| formula | symmetry | method | atomic volume [A^3/atom] | measured |
|---|---|---|---|---|
| Al₄Cu₄Sr₃ | #217 | DFT-r2SCAN | 21.6 | - |
| lead telluride | #194 | r2SCAN+rVV10 | 34.4 | PbTe (Fm-3m): volume 33.90 Å³/atom (diffraction) |
| Al₂InTlCl₈ | #148 | r2SCAN+rVV10 | 28.2 | - |
| C6H8N4O2 | P21/c | r2SCAN+rVV10 | 7.7 | volume 8.21 Å³/atom (100 K, diffraction) |
| K₂NpP₂O₈ | #147 | DFT-r2SCAN | 16.9 | - |
| V₄GeC₂As | #187 | DFT-r2SCAN | 11.8 | - |
| CsFeC₂O₆ | #148 | r2SCAN+U | 14.1 | - |
| C₂₄H₂₈Cl₄N₄O₄Pt | #2 | r2SCAN+rVV10 | 10.7 | - |
| Zn₆Ni | #63 | DFT-r2SCAN | 13.8 | - |
| Fe₂FrBr₈ | #12 | r2SCAN+U+rVV10 | 35.9 | - |
| Sn₇Au₂Sr₃ | #10 | DFT-r2SCAN | 28.1 | - |
| C₁₄H₂₄Cu₂O₂₂ | #2 | r2SCAN+rVV10 | 8.1 | - |